First-principles data

compound  space group  case  experiment  method  remark  result
Ca2 Sb1 Sn1  No. 38  +2.4% biaxial strain parallel to (010)  -  DFT (LDA)  -  D(E) averaged from about 0.2 eV below to about 0.2 eV above EF 0.604 states/eV per atom; mean Fermi speed 4.865 10⁵ m/s; mean biaxial stress (tension positive) 1.875 GPa
MgZnO2  P4/mmm  +1% biaxial strain in the (001) plane  -  DFT-PBE  without LO-TO splitting  highest phonon wavenumber at q = 0 (without LO–TO splitting) 495 cm^-1
Ge1 Se1  -  2D sheet  -  PET-OMat-S (machine-learned potential)  without LO-TO splitting  highest phonon wavenumber at q = 0 (without LO–TO splitting) 232 cm^-1
SiSn  P63mc  -  -  HSE06@PBE  -  theoretical minimum direct band gap 0.682 eV
Al1 Ti1  No. 187  P = 4 GPa  -  DFT-PBEsol  -  D(E) averaged from about 0.2 eV below to about 0.2 eV above EF 1.204 states/eV per atom; mean Fermi speed 3.017 10⁵ m/s
Al2 Ni1 Ta1  No. 139  -  -  PW91  -  D(E) averaged from about 0.2 eV below to about 0.2 eV above EF 0.823 states/eV per atom; mean Fermi speed 2.668 10⁵ m/s
hexagonal YAlO3  P63/mmc  -  -  DFT-PBEsol  -  theoretical energy band gap 3.61 eV
Co2 Nb1 Sb2 Sc1  No. 160  -  -  DFT (LDA)  -  E_f -0.73 eV atom⁻¹
wurtzite SiGe  -  -  -  GFN1-xTB (tight binding)  -  isotropic shear modulus μ (Hill approximation) 37.86 GPa; Young's modulus (Voigt–Reuss–Hill average) 97.35 GPa; total-energy difference E − E_Imm2 25.33 meV per atom; Hill-averaged Poisson ratio 0.285; empirical Vickers hardness estimate 5.717 GPa
Nb1 O8 Ta1 V2  No. 12  -  -  DFT-PBE  -  average volume per atom 11.2 Å^3/atom
Fe1 Hf1 O6 Sr2  No. 225  +0.8% biaxial strain parallel to (001)  -  DFT-r2SCAN  -  average volume per atom 12.2 Å^3/atom
B1 InAs  -  -  InAs (F-43m): volume 27.79 Å³/atom (diffraction)  DFT-PBE  -  average volume per atom 23.8 Å^3/atom
hexagonal GaTe  -  -  GaTe (C2/m): volume 29.94 Å³/atom (diffraction)  DFT (LDA)  -  average volume per atom 28.7 Å^3/atom
rock-salt TiC  -  +0.75% biaxial strain parallel to (001)  unstrained TiC (Fm-3m): volume 10.13 Å³/atom (diffraction)  DFT-PBEsol  -  average volume per atom 10.0 Å^3/atom
Ba2 S3  No. 109  -  -  MACE-MPA-0 (machine-learned potential)  -  single-crystal elastic constant C11 59.89 GPa; single-crystal elastic constant C12 3.61 GPa; single-crystal elastic constant C13 27.03 GPa; single-crystal elastic constant C33 73.62 GPa; single-crystal elastic constant C44 -11.53 GPa
Ge2SSe3  C2  -  -  GW (G₀W₀@PBE)  -  theoretical minimum direct band gap 2.770 eV